- zirconium tantalum carbide ZrTaC₂ (R3̄m, No. 166), point defect v_Zr×, 28-atom cell: DFT-r2SCAN density of states within about 0.4 eV of the Fermi level 0.196 states/eV per atom
- Bi2O2S (I4/mmm), (100) surface, 5.7 Å film: DFT-PBEsol work function 4.31 eV
- scandium copper indium oxide ScCu₂InO₄ (C2/m, No. 12): DFT (LDA) shear modulus (Hill average) 40.12 GPa, Young's modulus (Hill average) 110.6 GPa, Poisson's ratio (Hill average) 0.379, longitudinal speed of sound in a polycrystal 6.012 km/s, transverse speed of sound in a polycrystal 2.655 km/s
- barium scandium tantalum oxide Ba₂ScTaO₆ (Amm2, No. 38), point defect P_O (next to 2 Ta), 16.7% P: RPBE calculated widest gap near the Fermi level 0.772 eV, calculated gap between filled and empty levels 0.000 eV; vs lab value: undoped Ba2ScTaO6 (Fm-3m): band gap 4.66 eV (powder, diffuse reflectance)
- CHfNTi(110) surface (P4/mmm, No. 123), 9.0 Å film: DFT-PBE work function 3.22 eV
- magnesium zinc cadmium telluride Mg₃Zn₂CdTe₆ (P31m, No. 157): PET-OMat-S (machine-learned potential) transverse speed of sound in a polycrystal 1.810 km/s, elastic Debye temperature 187.9 K
- AlGaSb2 (P-4m2): DFT-r2SCAN volume 29.1 Å³/atom
- Ca₂Ga₃Ge₃H₃Sr (R3, No. 146): DFT-PBEsol (remark: doubtful) mean electronic relative permittivity 16.79, long-wavelength refractive index (mean over directions) 4.097
- GeN₄Si₂ (Cc, No. 9), point defect Hᵢ×, 28-atom cell, from the pure elements: DFT (LDA) (remark: doubtful: it includes the strain energy of another functional's geometry) defect formation energy 2.12 eV
- scandium indium nitride Sc₅InN₆ (C2/m, No. 12), (100) surface, 9.5 Å film: DFT-PBEsol ionization energy 3.55 eV
- Mg₆SiSn₂(001) surface (Immm, No. 71), 21.0 Å film: DFT (LDA) work function 4.02 eV
- β-cobalt, point defect Coᵢ×, 27-atom cell: DFT-PBEsol largest shift of a host atom 0.942 Å
- delta′-dititanium nitride: DFT-PBE volume 12.7 Å³/atom; vs lab value: volume 12.58 Å³/atom (diffraction)
- nickel niobium sulfide NiNb₂S₅ (Cmcm, No. 63): PBE+D3(BJ) energy of formation -1.01 eV/atom
- A-type yttria (P3̄m1, No. 164): WC calculated smallest direct gap 4.544 eV; vs lab value: Y2O3 (Ia-3): band gap 5.6 eV (approximate value)
- Al3Ag, (111) film, about 9 Å thick: DFT-PBE (remark: doubtful) density of states within about 0.2 eV of the Fermi level 0.360 states/eV per atom
- CsCl-type CoTi: DFT-PBE net moment 0.44 μB/atom
- fluorite-type lanthanum dihydride(110) surface (Fm3̄m, No. 225), 4.0 Å film: DFT (LDA) (remark: doubtful: it includes the strain energy of another functional's geometry) surface energy 1.01 J/m2
- indium gallium aluminum nitride InGaAl₂N₄ (I4̄, No. 82), point defect Ga_In×, 32-atom cell, from the pure elements: DFT-PBEsol (remark: doubtful: it includes the strain energy of another functional's geometry) defect formation energy -0.93 eV
- Ni₂CuAg₃ intermetallic (Amm2, No. 38): r2SCAN+rVV10 (remark: doubtful: it includes the strain energy of another functional's geometry) energy of formation 0.22 eV/atom
- Ga₂SSe (R3m, No. 160), point defect Cl_S (site 1 of 2), 1 in 8: r2SCAN+D3(BJ) lattice constant a 3.679 Å, lattice constant c 47.22 Å, mean distance from the doped site to its 3 nearest neighbours 2.641 Å, change in volume per atom 0.470 %
- Ge₂HfO₈Ti (Immm, No. 71): DFT-PBE hole mass (harmonic mean over directions) 1.802 m_e, highest zone-centre vibration of the computed cell 790.8 cm⁻¹, energy of mixing from TiGeO4 and HfGeO4 in the Cmmm structure 3.677 meV/atom
- MgAu₂Al intermetallic (P6₃/mmc, No. 194): MACE-MPA-0 (machine-learned potential) elastic constant C44 29.51 GPa
- Ge₃N₈SiSn₂ (C2/m, No. 12), point defect Liᵢ×, 28-atom cell: DFT (LDA) calculated widest gap near the Fermi level 0.784 eV, calculated gap between filled and empty levels 0.000 eV